Computed values

With PBEsol, we obtain for KPrH2 in P-3m1, No. 164 a mean density of states in a window of roughly ±0.2 eV centred on EF of 1.940 states/eV per atom, an average vF of 0.972 10⁵ m/s, an electron spin polarization in an energy window around EF of 73.74 % and a maximum site-projected spin moment of 2.081 μ_B.
With LDA, we obtain for ZrN in P63/mmc (-1% uniaxial strain along [0001]) a mean density of states in a window of roughly ±0.2 eV centred on EF of 0.250 states/eV per atom.
Calculations on YLuSe2F2 in R-3m, No. 166 with r2SCAN+D3(BJ) yield a V/N of 20.3 Å³ per atom.
With PBEsol, we obtain for NiAuSn8 in C222, No. 21 a mean density of states in a window of roughly ±0.2 eV centred on EF of 0.423 states/eV per atom.
With r2SCAN, we obtain for TiSi3O8 in P-4m2 a V/N of 18.6 Å³ per atom.
With r2SCAN, we obtain for Ba2LaNbO6 in C2/m, No. 12 (-2.4% biaxial strain in the (010) plane, other dimensions held) a strain energy of 19.39 meV/atom and an average in-plane stress (tensile positive) of -8.482 GPa.
With r2SCAN, we obtain for RuSi2 in Fm-3m, No. 225 a V/N of 14.9 Å³ per atom.
With r2SCAN, we obtain for Zn4HfSnO8 in P2/m a V/N of 11.6 Å³ per atom.
Calculations on VMoN2 in P-3m1, No. 164 with PBE yield a lattice parameter a of 5.623 Å, a c lattice constant of 5.505 Å, a calculated density of 7.707 g cm⁻³ and an average nearest-neighbour interatomic distance of 2.109 Å.
Calculations on ZnCdBi4O12 in Pm (+1.6% biaxial strain in the (100) plane, other dimensions held) with PET-OMat-S+D3(BJ) (machine-learned potential) yield a strain energy of 4.384 meV/atom and an average in-plane stress (tensile positive) of 2.996 GPa.
Calculations on ordered Sc0.5Al0.5N in P4/mmm, No. 123 with LDA yield a V/N of 9.7 Å³ per atom.
With PET-OMAD-S (machine-learned potential), we obtain for PbSi3CGe3 in Pmm2, No. 25 (remark: without LO-TO splitting) a highest-frequency Γ mode without LO–TO splitting of 743 cm⁻¹.
Calculations on Li2Cr3SeO8 in R-3m, No. 166 with PBEsol yield a calculated density of 4.368 g cm⁻³, an average nearest-neighbour interatomic distance of 1.965 Å, a lattice parameter a of 5.840 Å, a c lattice constant of 14.55 Å and an average distance from the Se site to its 6 nearest neighbors of 1.996 Å.
With PBE, we obtain for Hg3Cd3STe5 in Pmmm, No. 47 a calculated density of 8.069 g cm⁻³, an average nearest-neighbour interatomic distance of 2.946 Å, a lattice parameter a of 4.203 Å, a b of 6.133 Å, a c lattice constant of 12.85 Å and an average distance from the Hg site to its 6 nearest neighbors of 3.023 Å.
With PBEsol, we obtain for NaSbO2 in P4mm (+2% biaxial strain in the (110) plane, other dimensions held) an average nearest-neighbour interatomic distance of 2.151 Å, a minimum first-shell coordination distance d_min of Sb of 2.103 Å and a maximum first-shell bond length around antimony of 2.103 Å.
With PBEsol, we obtain for lanthanum sesquioxide (La2O3) in P-4m2, No. 115 (on the lattice of Gd2O3) an average nearest-neighbour interatomic distance of 2.311 Å and an average distance from the La site to its 6 nearest neighbors of 2.328 Å.
With PBEsol, we obtain for CoCu in Pmmn, No. 59 (remark: without LO-TO splitting) a highest-frequency Γ mode without LO–TO splitting of 277 cm⁻¹.
Calculations on ErFeSi in Pnma with PBE yield a lattice parameter a of 6.838 Å, a b of 4.189 Å and a c lattice constant of 6.823 Å.
With MACE-MPA-0 (machine-learned potential), we obtain for CaMnSnO4 in Imma, No. 74 (+2% uniaxial strain along [100]) a V/N of 14.4 Å³ per atom.
With PW91, we obtain for RbAgCl2 in P-3m1, No. 164 a second-order elastic constant C44 of 5.59 GPa.
With PBEsol, we obtain for AgAu2N in P4/mmm, No. 123 an incompressibility of 108 GPa.
In experiments on K2TeOF4 (Cmcm) at ambient pressure, the volume is 17.95 Å³/atom (diffraction). With PBEsol, we obtain for K2TeOF4 in Cmcm, No. 63 (at 20 GPa) a V/N of 12.4 Å³ per atom.
With r2SCAN, we obtain for Cr3Pb in Pm-3n, No. 223 (remark: doubtful) a ΔEf of 0.87 eV per atom.
In the lab, La3Sn (Pm-3m) shows a = 5.125 Å (diffraction). Calculations on La3Sn in Pm-3m, No. 221 with PBE yield a lattice parameter a of 5.050 Å, a calculated density of 6.905 g cm⁻³ and an average nearest-neighbour interatomic distance of 3.571 Å.